DFT results

Calculations on ordered Mg0.7Cd0.3O (space group #123) with r²SCAN yield a formation energy of -2.38 eV/atom.
With rev-vdW-DF2, we obtain for BiSe2 (space group P-3m1) a formation energy of -0.18 eV/atom.
Calculations on Ba2BiInSe5 (space group Pnma) with r2SCAN+rVV10 yield a formation energy of -1.41 eV/atom.
Calculations on SnF2 (tin difluoride) (space group #60) with r²SCAN yield a formation energy of -2.41 eV/atom. In experiments on SnF2 (C2/c), the formation enthalpy is -672.1 kJ/mol (at 298 K, by solution calorimetry).
Calculations on NaLaSiO4 (space group #14) (no spin) with r²SCAN yield a formation energy of -3.18 eV/atom.
Calculations on NaHf6N7 (space group #164) with r2SCAN+rVV10 yield a formation energy of -1.77 eV/atom.
Calculations on SrMgCdP2 (space group #11) with r²SCAN yield a formation energy of -0.96 eV/atom.
Calculations on LaCu3S3 (space group #167) with HSE06+D3 yield a formation energy of -0.99 eV/atom.
Calculations on AgAlSiS4 (space group #82) with HSE yield a formation energy of -0.82 eV/atom.
Calculations on Pr3SmPd2Sn2O14 (space group C2/m) with r²SCAN yield a formation energy of -2.39 eV/atom.
Calculations on Ni16AlSi7O32 (space group P-43m) with r2SCAN+U yield a formation energy of -2.02 eV/atom.
Calculations on Hf3N (space group #182) with r²SCAN yield a formation energy of -1.05 eV/atom.